Computed values

PBEsol0 gives C20H12F2N4O4 in Cc (remark: doubtful: the cells may differ in a second way, such as a distortion that only some of them made, so their differences needn't come from the stated change) a theoretical band gap of 2.99 eV.
PBEsol+DMFT gives MnS in P4$_2$/mnm (at a pressure of 7.5 GPa) a theoretical band gap of 0.60 eV.
AM05 gives Pb$_4$Si$_3$ in R3m a theoretical band gap of 0.00 eV.
HSE06+D3 predicts that CIN in Pmmn has a theoretical band gap of 5.44 eV.
DFT (PBEsol) predicts that La$_4$O$_3$ in I4/mmm has a theoretical band gap of 0.00 eV.
HSE06 hybrid DFT gives AuAg2In4 in C2/m a theoretical band gap of 0.00 eV.
In experiments on unstrained BiNiO3 (triclinic distorted perovskite, P-1), the band gap is 1.1 eV (powder, soft X-ray emission and absorption). mBJ predicts that BiNiO$_3$ in R3c (uniaxial ε_[0001] = +2%, ε$_⊥$ = 0) has a theoretical band gap of 0.00 eV.
DFT (PBEsol) predicts that NbMoF$_6$ in P4/mmm (remark: doubtful: the cell isn't fully relaxed) has a theoretical band gap of 0.00 eV.